Computed values

Calculations on Co2BiTiO6 [No. 146] with GGA-PBEsol yield a maximum local spin moment of 2.326 μ_B.
With LDA, we obtain for Fe4PbSi3 [R3] (on the lattice of Fe4GeSi3) a calculated electronic band gap of 0.00 eV.
Calculations on ordered TiSi0.625Ge0.375 [No. 10] with GGA-PBEsol yield a density of states within about 0.4 eV of the Fermi energy of 0.577 states/eV per atom.
Calculations on ordered Sn0.25Ge0.75 [No. 115] ((110)-plane biaxial strain: +1%) with r²SCAN yield a density of states within about 0.2 eV of the Fermi energy of 0.030 states/eV per atom, an E_strain of 1.732 meV atom⁻¹ and a mean in-plane stress σ∥ (positive = tensile) of 1.087 GPa.
With PET-MAD-S 1.6 (machine-learned potential), we obtain for L10 TiGa [P4/mmm] (-1.2% biaxial strain in the (001) plane) an atomic volume of 15.3 Å³ per atom.
In the lab, unstrained TiO2 (P42/mnm) shows a volume of 10.39 Å³/atom (300 K, diffraction). With Buckingham (force field), we obtain for rutile TiO2 [P42/mnm] (+2% uniaxial strain along [001]) an atomic volume of 10.2 Å³ per atom.
With PET-OMAD-S (machine-learned potential), we obtain for NbCu3P2Cl2 [No. 42] (P = 3 GPa) an atomic volume of 17.9 Å³ per atom.
Calculations on CuSbF4 [No. 166] with TPSS yield a calculated minimum vertical band gap of 1.065 eV.
Calculations on Sn2YKO6 [No. 38] with r²SCAN (remark: doubtful) yield an avg. NN distance rNN of 2.132 Å, a cell parameter a of 8.098 Å, a unit-cell parameter b of 5.674 Å, a c lattice constant of 5.768 Å and a mean Sn-site bond distance (CN = 6) of 2.042 Å.
Calculations on AlPd3 [No. 221] (in the Ni3Al lattice) with vdW-DF (remark: without LO-TO splitting) yield an ω_max(Γ) of 378 cm-1.
Calculations on alpha-KBH4 [No. 216] (uniaxial [110] strain of -1%) with GW (G0W0 from PBE) yield a calculated electronic band gap of 9.44 eV.
Calculations on ordered MoS1.75Se0.25 [No. 8] (uniaxial [010] strain of +1%) with r2SCAN+D3(BJ) yield an atomic volume of 18.3 Å³ per atom.
With non-SCC DFTB (tight binding), we obtain for β-Si3N4 [No. 176] (input structure in space group P63/m) an energy per atom referenced to the I-43d structure of -18.68 meV atom⁻¹.
Calculations on Ag [No. 166] (P = 4 GPa) with LDA yield a density of states within about 0.2 eV of the Fermi energy of 0.279 states/eV per atom and a mean Fermi velocity ⟨vF⟩ of 12.90 10⁵ m/s.
With GGA-PBE, we obtain for OsFeSr2O6 [No. 139] (remark: doubtful: the run may have ended in a false, metastable or unconverged electronic or spin state) a magnetic moment of 0.20 μ_B/atom.
With r²SCAN, we obtain for a sheet of Mo3SSe5 a calculated electronic band gap of 1.57 eV.
With r2SCAN+D3(BJ), we obtain for alpha-AlLiO2 ((0001)-plane biaxial strain: -0.75%) an average electron effective mass of 0.53 m_e.
With MACE-MPA-0 (machine-learned potential), we obtain for FeTaS4 [Cmmm] an atomic volume of 17.8 Å³ per atom.
In experiments on ZrSiO4 (body-centred tetragonal, I41/amd), the band gap is 6.5 eV (approximate experimental value). Calculations on ZrSiO4 [No. 150] with r²SCAN yield a calculated electronic band gap of 5.15 eV.
Calculations on Sn2CdCuO6 [No. 146] with GGA-PBEsol yield a magnetic moment of 0.10 μ_B/atom.
Calculations on Pb2Si2CGe3 [No. 6] with GGA-PBEsol yield a ΔEf of 0.42 eV atom⁻¹.
In experiments on CdSe (P63mc), the bulk modulus is 53 GPa. Calculations on zinc blende CdSe [No. 216] with PBE+D3(BJ) yield a compression modulus of 51 GPa.
With LDA, we obtain for GeSiO4 [Cmmm] an atomic volume of 8.4 Å³ per atom.
With BLYP, we obtain for Co2NiGaN [P4/mmm] an atomic volume of 11.2 Å³ per atom.
Calculations on Al2CS [P3m1] with LDA (VWN) yield an average electron effective mass of 0.38 m_e.
Calculations on a sheet of Sb2Se3 with GGA-PBEsol yield a valence band maximum below the vacuum level of 5.41 eV.
With GGA-PBEsol, we obtain for PbSnCs2Cl6 [No. 123] ((001)-plane biaxial strain: +1%) an ε⊥ (normal to the (001) plane) of -0.288 %.
With PET-OMat-S (machine-learned potential), we obtain for VRb3Se4 [No. 121] (remark: without LO-TO splitting) an ω_max(Γ) of 355 cm-1.
With GGA-PBEsol, we obtain for MnBaS3 [No. 194] (spins antiparallel between neighbouring (0001) planes) a magnetic moment of 0.00 μ_B/atom.
Calculations on NbZrBaKO6 [No. 216] ((001)-plane biaxial strain: -0.8%) with GGA-PBEsol yield an E_strain of 2.461 meV atom⁻¹ and a mean in-plane stress σ∥ (positive = tensile) of -3.349 GPa.
Calculations on Ag2Cd3 [No. 123] with GGA-PBE yield a density of states within about 0.2 eV of the Fermi energy of 0.242 states/eV per atom.
With r²SCAN, we obtain for GaSc2YN4 [No. 139] an atomic volume of 11.9 Å³ per atom.